Computed values

intermetallic PtNi<sub>3</sub>(1 0 0) slab [C2/m], 8.5 Å thick | MEAM (force field) | surface energy 1.61 J/m²
Se1 Te1 [P4/mmm] | PET-OMAD-S (machine-learned potential) | volume 26.2 Å³ per atom
B2 Te5(1 0 0) slab [I4/m], 11.5 Å thick | DFT (PBEsol) | electron affinity 4.33 eV
intermetallic NiPt(10-10) slab [R-3m], 3.9 Å thick | DFT (PBEsol) | net moment 0.51 μB per atom
intermetallic Pd<sub>3</sub>Zn(0001) slab [P6<sub>3</sub>/mmc], 9.0 Å thick | DFT (PBEsol) | density of states within about 0.2 eV of the Fermi level 1.078 states/eV per atom
Y2PBrCl2 [Pmmm] | MACE-MPA-0 (machine-learned potential) | shear modulus (Hill average) 27.20 GPa | Young's modulus (Hill average) 69.24 GPa | highest zone-centre vibration of the computed cell 243.7 cm⁻¹ | energy of mixing from Y2PCl3 and Y2PBr3 in the P4/mmm structure 0.120 meV/atom
niobium chromium carbide NbCrC [P4/nmm], (1 0 0) slab, 6.2 Å thick | DFT (PBEsol) | net moment 0.14 μB per atom
Hg [Im-3m], (001) surface, 9.4 Å film | WC (remark: doubtful: it includes the strain energy of another functional's geometry) | surface energy 0.43 J/m²
TaMo2 [Fmmm], (100) surface, 4.8 Å film | DFT (PBEsol) | density of states within about 0.2 eV of the Fermi level 1.504 states/eV per atom
KLiZnS2 [I-4m2], (100) surface, 5.9 Å film | DFT (PBE) | electron affinity 3.15 eV
magnesium zinc oxide MgZn<sub>5</sub>O<sub>6</sub> [P3m1], N<sub>O</sub> center (site 2 of 6), 1/18 substitution | DFT (PBE) | substitution energy 4.50 eV
indium gallium selenide InGaSe<sub>2</sub> [P4/mmm] | vdW-DF-C09 | density of states within about 0.2 eV of the Fermi level 0.417 states/eV per atom | mean Fermi velocity 7.692 10⁵ m/s
Se3 Ta1 Te1 W1 [P3m1] | vdW-DF-cx (remark: doubtful) | density of states within about 0.4 eV of the Fermi level 0.452 states/eV per atom
B2 FeCo | MEAM (force field) | volume 11.7 Å³ per atom [lab value: volume 11.66 Å³/atom (diffraction)]
half-Heusler MgCuSn(1 1 0) slab, 4.4 Å thick | DFT-LDA | work function 4.38 eV
Ge2 Si1 Sn1 [P3m1] | DFT (PBEsol) | lattice constant a 4.103 Å | lattice constant c 20.38 Å